First-principles data

* Bi3 In4 Sb1 (Amm2), uniaxial strain ∥ [010]: -0.8%: GGA-PBEsol density of states within about 0.2 eV of the Fermi level 0.280 states/eV per atom, energy relative to the unstrained cell 0.186 meV/atom, uniaxial stress, positive in tension -0.189 GPa
* beta-tridymite silica, uniaxial strain ∥ [112̄0]: -1.2%: Vashishta (force field) volume 17.0 Å³/atom; vs observed: unstrained SiO2 (P63/mmc): volume = 15.23 Å³/atom (diffraction)